Simulation summary

## UAuCu4 in F-43m, +2.4% uniaxial strain along [001], other dimensions held
PBEsol results
remark: not the ground state; doubtful: a reported test of magnetic order or of stability may not show what is said of it
magnetic moment: 0.22 μB/atom

## Mg₃Tm in Pm3̄m, #221, on the lattice of TmIn3
LDA results
magnetic moment: 0.31 μB/atom

## Na₂O₆RuSc in P4/mmm, #123, P4/mmm order with 67% unlike pairs
r2SCAN results
magnetic moment: 0.09 μB/atom

## Al₄CoMn₈Ni₃ in P4̄3m, #215, +1.6% uniaxial strain along [110]
SOGGA results
remark: doubtful
magnetic moment: 0.40 μB/atom

## PtCo3Ga4 in R3, on the lattice of PtPd3Ga4
PBEsol results
magnetic moment: 0.33 μB/atom

## As₂CuTb in P4/nmm, #129, -0.75% biaxial strain in the (001) plane
r2SCAN results
magnetic moment: 1.52 μB/atom

## VBO3 in R-3
PBEsol results
remark: not the ground state
magnetic moment: 0.00 μB/atom
measured: VBO3 (R-3c): net moment = 0.362 μB/atom (from static magnetisation)

## Cr₂CuNi in P4/mmm, #123
HSE03 results
magnetic moment: 0.02 μB/atom

## FePd₉Ti₂ in P4/mmm, #123, +1.5% shear strain between [001] and [100]
HSE12s results
magnetic moment: 0.39 μB/atom

## S₈TaV₂W in P3m1, #156
r2SCAN results
magnetic moment: 0.21 μB/atom

## CoFeMnNi₅ in Amm2, #38
HSE06 results
magnetic moment: 1.59 μB/atom

## Au₃CuRe in C2/c, #15
HSE12s results
magnetic moment: 0.55 μB/atom

## CrCs₂H₆Li in P3̄m1, #164, spins alternating (10-10) planes
revTPSS results
magnetic moment: 0.00 μB/atom

## GaMn₆Sn in P4/mmm, #123
HSE06 results
remark: not the ground state
magnetic moment: 3.28 μB/atom

## CrNi5Cu2 in I4/mmm
HSE06 results
remark: doubtful: it relaxed to a cell whose proportions differ from the given one's by over 8%
magnetic moment: 0.87 μB/atom

## MoTlCl6 in Fm-3m
r2SCAN-L results
magnetic moment: 0.12 μB/atom